{"formula": "Ti3V2CN4", "sg": "R-3m", "case": "+1.2% uniaxial strain along [11-20]", "xc": "MACE-MPA-0 (machine-learned potential)", "cell volume per atom [A^3/atom]": 9.4}
{"formula": "In3B3N5P", "sg": "P-6m2, hexagonal", "xc": "DFT (LDA)", "remark": "doubtful: it includes the strain energy of another functional's geometry", "formation energy from the elements [eV per atom]": 0.73}
{"formula": "tellurium-I", "case": "+1.6% isotropic strain within the (0001) plane", "xc": "r2SCAN+D3(BJ)-ATM", "frequency of the lowest Γ-point optical mode (negative values denote imaginary frequencies) [cm⁻¹]": 85.12}
{"formula": "HfTa4C5", "sg": "Immm", "case": "-0.5% uniaxial strain along [001]", "xc": "DFT (r2SCAN)", "cell parameter a [Å]": 3.183, "b lattice parameter [Å]": 4.505, "unit cell dimension c [Å]": 15.81, "crystallographic density Dx [g/cc]": 14.10, "mean nearest-neighbour (NN) spacing [Å]": 2.233, "shortest bond length from C to its first coordination sphere [Å]": 2.226}
{"formula": "Ni2NH", "sg": "P-4m2, tetragonal", "xc": "PET-OMAD-S (machine-learned potential)", "cell volume per atom [A^3/atom]": 8.0}
{"formula": "InAl5P2As4", "sg": "Pmm2", "xc": "PBE0@PBE", "calculated minimum vertical band gap [eV]": 2.656}
{"formula": "GaB5N4P2", "sg": "Amm2", "case": "at 2 GPa", "xc": "PBE+D3(BJ)", "cell parameter a [Å]": 6.383, "b lattice parameter [Å]": 2.815, "unit cell dimension c [Å]": 15.13, "crystallographic density Dx [g/cc]": 2.954, "mean nearest-neighbour (NN) spacing [Å]": 1.557, "shortest bond length from N to its first coordination sphere [Å]": 1.381}
{"formula": "Al3Y2Sc3N8", "sg": "Cm, monoclinic", "case": "keeping the Sc3In2Al3N8 lattice", "xc": "DFT (r2SCAN)", "conduction-band effective mass [mₑ]": 0.50}
{"formula": "rock-salt TiN", "sg": "Fm-3m", "lab value": "shear modulus = 176.2 GPa, Young's modulus = 440 GPa, C11 = 625 GPa (cubic), C12 = 165 GPa (cubic), C44 = 163 GPa (cubic), Poisson's ratio = 0.25", "xc": "SevenNet-0 (machine-learned potential)", "isotropic shear modulus μ (Hill approximation) [GPa]": 144.3, "polycrystalline Young's modulus (Hill) [GPa]": 372.5, "stiffness matrix element C11 [GPa]": 645.1, "stiffness matrix element C12 [GPa]": 122.0, "stiffness matrix element C44 [GPa]": 94.76, "ν (Hill average)": 0.290}
{"formula": "rhombohedral barium metatitanate", "sg": "R3m, rhombohedral", "lab value": "a = 5.656, c = 6.953 Å (diffraction); BaTiO3 (phase not stated): density = 6.017 g/cm³ (annealed commercial powder, X-ray diffraction)", "xc": "DFT (PBEsol)", "cell parameter a [Å]": 5.650, "unit cell dimension c [Å]": 6.941, "crystallographic density Dx [g/cc]": 6.054, "mean nearest-neighbour (NN) spacing [Å]": 2.067, "shortest bond length from Ba to its first coordination sphere [Å]": 2.769, "distance from barium to the furthest atom in its first coordination sphere [Å]": 2.894}
{"formula": "Sn2SrSi2", "sg": "P-3m1, trigonal", "case": "+1.5% uniaxial deformation along [0001]", "xc": "DFT (PBE)", "cell volume per atom [A^3/atom]": 27.6}
{"formula": "WHfO5", "sg": "I4mm, tetragonal", "case": "P = 6 GPa", "xc": "DFT (PBEsol)", "cell volume per atom [A^3/atom]": 18.1}
{"formula": "platinum", "lab value": "volume = 15.09 Å³/atom (diffraction)", "xc": "DFT (PBE)", "cell volume per atom [A^3/atom]": 15.6}
{"formula": "Sc2BeP2S", "sg": "P-6m2, hexagonal", "xc": "DFT (PBEsol)", "calculated band gap Eg [eV]": 0.15}
{"formula": "palladium", "lab value": "density = 12 g/cm³ (cubic, 293 K), a = 3.88 Å", "xc": "DFT (PBEsol)", "crystallographic density Dx [g/cc]": 12.14, "mean nearest-neighbour (NN) spacing [Å]": 2.741, "cell parameter a [Å]": 3.876, "average distance from the Pd site to its 12 nearest neighbors [Å]": 2.741}
{"formula": "CdZnSeTe", "sg": "R3m", "xc": "DFT (PBEsol)", "frequency of the lowest Γ-point optical mode (negative values denote imaginary frequencies) [cm⁻¹]": 35.47}
{"formula": "ScGe2SbS5", "sg": "P3m1, trigonal", "xc": "DFT (LDA)", "formation energy from the elements [eV per atom]": -0.95}
{"formula": "AlGa3P4", "sg": "Amm2, orthorhombic", "case": "+1.5% isotropic strain within the (001) plane", "xc": "GFN1-xTB (tight binding)", "cell volume per atom [A^3/atom]": 22.5}
{"formula": "W2SeTe3", "sg": "P-3m1, trigonal", "case": "P-3m1 configuration, 20% heteroatomic pairs", "xc": "DFT (LDA)", "remark": "doubtful", "reciprocal of the direction-averaged inverse hole effective mass [mₑ]": 0.643}
{"formula": "stannic fluoride", "sg": "I4/mmm, tetragonal", "case": "+1.6% isotropic strain within the (001) plane", "xc": "r2SCAN+D3(BJ)", "strain energy [meV/atom]": 5.083, "direction-averaged in-plane stress σip (positive for tension) [GPa]": 4.671}
{"formula": "SnVS4", "sg": "P-3m1, trigonal", "case": "+2% uniaxial deformation along [1-100]", "xc": "r2SCAN+rVV10", "magnetic moment [μB/atom]": 0.17}
{"formula": "orthorhombic copper germanium selenide", "case": "-0.5% isotropic strain within the (001) plane", "lab value": "unstrained Cu2GeSe3 (Cc): volume = 21.48 Å³/atom (293 K, diffraction)", "xc": "DFT (r2SCAN)", "cell volume per atom [A^3/atom]": 21.5}
{"formula": "monoclinic sodium nickel dioxide", "case": "(001)-plane biaxial strain: -3.6%, cell clamped out of plane", "xc": "SevenNet-l3i5 (machine-learned potential)", "strain energy [meV/atom]": 20.06, "direction-averaged in-plane stress σip (positive for tension) [GPa]": -9.366}
{"formula": "SrMnS3", "sg": "P63mc", "xc": "DFT (r2SCAN)", "remark": "doubtful: it includes the strain energy of another functional's geometry", "formation energy from the elements [eV per atom]": -1.35}
{"formula": "SnCdLi", "sg": "P63/mmc, hexagonal", "xc": "DFT (r2SCAN)", "remark": "doubtful: it includes the strain energy of another functional's geometry", "formation energy from the elements [eV per atom]": -0.17}
{"formula": "bcc elemental iron", "sg": "Im-3m, cubic", "case": "+1.5% isotropic strain within the (001) plane", "xc": "SevenNet-l3i5 (machine-learned potential)", "strain energy [meV/atom]": 1.751, "direction-averaged in-plane stress σip (positive for tension) [GPa]": 1.698}
{"formula": "CrWGe2Si2", "sg": "Amm2, orthorhombic", "case": "+2% isotropic strain within the (001) plane", "xc": "DFT (PBE)", "remark": "doubtful", "average DOS within approximately ±0.2 eV of the Fermi level [states/eV per atom]": 0.175}
{"formula": "TaTiS2Te2", "case": "nanosheet, both in-plane lattice constants changed by -1%", "xc": "DFT (LDA)", "average DOS within approximately ±0.2 eV of the Fermi level [states/eV per atom]": 0.607, "strain energy [meV/atom]": 2.029, "average in-plane stress σ2D (+ tensile, − compressive) [N/m]": -0.887}
{"formula": "LaCs3I3Br3", "sg": "R3m, rhombohedral", "case": "P = 1 GPa", "xc": "DFT (PBEsol)", "cell volume per atom [A^3/atom]": 48.3}
{"formula": "SnSi5C6", "sg": "Cm, monoclinic", "case": "+2.4% isotropic strain within the (001) plane", "xc": "DFT (PBEsol)", "distance from silicon to the furthest atom in its first coordination sphere [Å]": 1.994, "strain along the (001) plane normal [%]": -1.667}
{"formula": "MgZnO2", "sg": "R3m", "case": "-1.2% biaxial strain in the (0001) plane", "xc": "DFT (PBEsol)", "frequency of the lowest Γ-point optical mode (negative values denote imaginary frequencies) [cm⁻¹]": 111.1, "direction-averaged optical dielectric constant": 3.878, "n∞ (orientational average)": 1.969, "double refraction (ne − no)": -0.035}
{"formula": "HfGe2SiO8", "sg": "Cmm2, orthorhombic", "xc": "DFT (LDA)", "formation energy from the elements [eV per atom]": -2.63}